First-principles data

| Formula | Symmetry | Case | Method | Remark | Result | experiment |
|---|---|---|---|---|---|---|
| Pr2CuO4 | I4/mmm | - | MACE-MPA-0 (machine-learned potential) | - | cell volume per atom 14.2 Å^3/atom | volume = 13.69 Å³/atom (diffraction) |
| triclinic BiNbO4 | - | substitutional Be on the Bi site (BeBi) (6-fold site), 1 out of 4 | TM | - | computed energy gap between occupied and unoccupied states 0.049 eV | - |
| CaRuNiGa2 | I-4m2 | - | PBEsol | - | near-Fermi-level density of states (DOS, window half-width ≈ 0.2 eV) 0.362 states/eV per atom | - |
| UB2O6 | C2 | - | rVV10 | - | cell volume per atom 12.9 Å^3/atom | volume = 12.88 Å³/atom (296 K, diffraction) |
| Ba2LaRuO6 | R-3 | Cl substituting for O, 1 in 18 | r2SCAN+D3(BJ) | not the ground state | net spin magnetisation per cell 8 Bohr magnetons; max. atomic spin moment m_s 1.748 Bohr magnetons | - |
| Si2Te3 | - | Al substituting for Si (4-fold site) in a sheet, 1 in 16 | WC | - | workfunction 4.69 eV | - |
| YSc2Pd4Zn | R-3m | (11-20) surface, 4.6 Å film | PBEsol | - | surface energy per unit area 1.22 J m⁻² | - |
| Ga4Al2PSb3As2 | P1 | - | HSE12s | doubtful: it includes the strain energy of another functional's geometry | mixing energy relative to Ga4Al2PAs5 and Ga4Al2PSb5 in the R3 structure 21.01 meV atom⁻¹ | - |
| RbLiGeF6 | P312 | (11-20) surface, 10.4 Å film | PBEsol | - | ionization potential 6.90 eV | - |
| Ru2ZnAl3 | P4/mmm | (110) surface, 8.8 Å film | PBEsol | - | near-Fermi-level density of states (DOS, window half-width ≈ 0.2 eV) 0.383 states/eV per atom | - |
| NiAs-type AlP | P6_3/mmc | substitutional Se on the P site (SeP), 1 out of 18 | MS-PBEl | doubtful | near-Fermi-level density of states (DOS, window half-width ≈ 0.4 eV) 0.063 states/eV per atom | - |
| YAl | - | (001)-cut slab, thickness ~11 Å, Si replacing the outermost Al atoms | PBEsol | - | computed band gap 0.00 eV | - |
| Au3Sn2Sb2 | C2/m | - | SevenNet-0 (machine-learned potential) | - | ΔH_f -0.13 eV per atom | - |
| Ta2W2Mo | R-3m | substitutional Hf on the W site (HfW), 1 out of 14 | SevenNet-l3i5 (machine-learned potential) | - | energy of substitution 0.70 eV | - |
| CoPdNi3 | Cm | - | PET-OMat-S (machine-learned potential) | - | bulk modulus K 185 GPa | - |
| Ti4AlGeN2(11-20) | P-6m2 | film 7.4 angstroms in thickness | HISS | - | workfunction 3.36 eV | - |
| Cu5Sb | C2/m | (010) surface, 7.5 Å film | r2SCAN | doubtful | near-Fermi-level density of states (DOS, window half-width ≈ 0.2 eV) 0.199 states/eV per atom | - |
| Fe4B3 | C2/c | (001) surface, 11.1 Å film | LDA | doubtful: it includes the strain energy of another functional's geometry | surface energy per unit area 4.03 J m⁻² | - |
| HfRhPtZn | I-4m2 | Au substituting for Pt, 1 in 8 | optB88-vdW | doubtful: it includes the strain energy of another functional's geometry | energy of substitution 1.19 eV | - |
| U2N2Te | I4/mmm | S substituting for N, 1 in 10 | MACE-MPA-0 (machine-learned potential) | - | energy of substitution 2.31 eV | - |
| SrV3O8 | C2/m | (100) surface, 8.6 Å film | SOGGA | - | net magnetic moment μ 0.08 μB per atom | - |
| Ca5Bi3O | Fmmm | - | HSE12s | - | near-Fermi-level density of states (DOS, window half-width ≈ 0.4 eV) 0.213 states/eV per atom | - |
| Ni4AgAl5(110) | P4/mmm | film 8.1 angstroms in thickness | PBEsol | - | surface energy per unit area 1.63 J m⁻² | - |
| ordered In0.25Ga0.75As | P3m1 | substitutional Pb on the In site (PbIn), 1 out of 4 | PBEsol | - | energy of substitution 1.21 eV | - |